DFT results

DFT (LDA) predicts that the (11$\bar{2}$0) face of Zn$_{2}$TlCsSb$_{2}$ (space group No. 164) (6.8 Å thick film) has an ionization potential of 3.68 eV.
DFT (LDA) predicts that the (100) face of TaNa$_{2}$RbSe$_{4}$ (space group No. 121) (15.1 Å thick film) has an ionization potential of 5.92 eV.
HSE12s predicts that a 2D form of B$_{2}$S$_{2}$O$_{9}$ has an ionization potential of 11.32 eV.
optB88-vdW gives the (001) surface of Li2O (space group P42/mnm) (13.8 Å film) an ionization potential of 5.31 eV.
MS1 gives a 2D form of W$_{2}$Ta$_{2}$S$_{7}$Se (space group No. 8) (layer count 2) (remark: doubtful) an ionization potential of 5.79 eV.
hybrid DFT (HSE06) predicts that the neutral V$_{\mathrm{Si}}$ defect in a sheet of SiAsS (36-atom supercell) has an ionization potential of 5.99 eV.
rev-vdW-DF2 predicts that a 2D form of PtSn$_{2}$S$_{6}$ (space group No. 12) (1L nanosheet) has an ionization potential of 6.47 eV.
r2SCAN+D3(BJ)-ATM predicts that a 2D form of PtHfSe$_{2}$Te$_{2}$ (space group No. 8) (1L nanosheet) (remark: doubtful) has an ionization potential of 5.06 eV.
r2SCAN+D3(BJ) gives a sheet of Y2CBr2 (space group R-3m) (3 layers) an ionization potential of 5.87 eV.
DFT (r2SCAN) gives the (100) surface plane of barium erbium nickel oxide (BaEr₂NiO₅) (space group Immm, No. 71) (film 3.7 angstroms in thickness) an ionization potential of 4.06 eV.
hybrid DFT (HSE06) predicts that the neutral S$_{\mathrm{W}}$ defect in a sheet of MoWS$_{4}$ (24-atom supercell) has an ionization potential of 5.84 eV.
DFT-PBEsol gives the (110) face of rock-salt SrS (10.6 Å thick film) an ionization potential of 4.03 eV.
optPBE-vdW gives the (110) surface of Cu2SnSSe2 (space group Cmc21) (5.9 Å film) an ionization potential of 5.26 eV.
TASK gives the (111) face of ZrRb$_{2}$Br$_{6}$ (space group No. 225) (18.4 Å thick film) an ionization potential of 6.84 eV.
DFT-PBEsol predicts that the (010) surface of AgInTe2 (space group Pna21) (9.1 Å film) has an ionization potential of 5.21 eV.
DFT (r2SCAN) predicts that a 2D form of PbGe$_{2}$Br$_{6}$ (space group No. 12) (layer count 3) has an ionization potential of 6.72 eV.
DFT (LDA) gives the (10$\bar{1}$0) face of Al$_{2}$Ga$_{3}$InN$_{6}$ (space group No. 157) (14.5 Å thick film) an ionization potential of 6.23 eV.
PBEsol+U predicts that the (10$\bar{1}$0) face of α-UO$_{3}$ (space group No. 164) (9.8 Å thick film) has an ionization potential of 7.24 eV.
hybrid DFT (HSE06) predicts that the (100) face of Ga$_{2}$InAs$_{2}$Sb (space group No. 44) (8.4 Å thick film) has an ionization potential of 5.12 eV.
HISS gives the (110) face of SrAsH (space group No. 11) (15.8 Å thick film) an ionization potential of 4.20 eV.
hybrid DFT (HSE06) gives the (11$\bar{2}$0) face of In$_{4}$P$_{3}$As (space group No. 156) (10.5 Å thick film) an ionization potential of 5.61 eV.
HISS predicts that the (100) face of AuPb$_{2}$I$_{7}$ (space group No. 2) (17.3 Å thick film) has an ionization potential of 6.69 eV.
TM gives the (010) surface of SrTiO3 (space group P21/m) (3.8 Å film) an ionization potential of 5.22 eV. Measurements on SrTiO3 (cubic perovskite, Pm-3m) find an ionisation energy of 7.5 eV ((001) face, photoelectron spectroscopy).
DFT-PBEsol predicts that the (100) face of ZnCdS$_{2}$ (space group No. 31) (7.9 Å thick film) has an ionization potential of 6.14 eV.
SCAN+rVV10 gives the (110) surface of BaPo (space group Fm-3m) (5.0 Å film) an ionization potential of 4.53 eV.
DFT-PBEsol gives the (010) surface of AgGaS2 (space group Pna21) (4.0 Å film) an ionization potential of 6.18 eV.
HSEsol gives the (100) face of SnPb$_{4}$Se$_{2}$Te$_{3}$ (space group No. 107) (8.9 Å thick film) an ionization potential of 4.82 eV.
hybrid DFT (HSE06) gives the (11$\bar{2}$0) face of AlGa$_{3}$N$_{2}$P$_{2}$ (space group No. 160) (8.8 Å thick film) an ionization potential of 5.51 eV.
DFT (r2SCAN) predicts that the (010) face of CdCs$_{2}$AsH (space group No. 11) (4.5 Å thick film) has an ionization potential of 2.86 eV.
r2SCAN+rVV10 predicts that a 2D form of MgPSe$_{3}$ (space group No. 148) (layer count 2) has an ionization potential of 6.25 eV.
HSEsol gives the (100) face of AgRb$_{2}$PS$_{4}$ (space group No. 2) (11.5 Å thick film) an ionization potential of 4.79 eV.
DFT (r2SCAN) predicts that the (100) face of Zn$_{5}$S$_{4}$Te (space group No. 82) (8.7 Å thick film) has an ionization potential of 5.86 eV.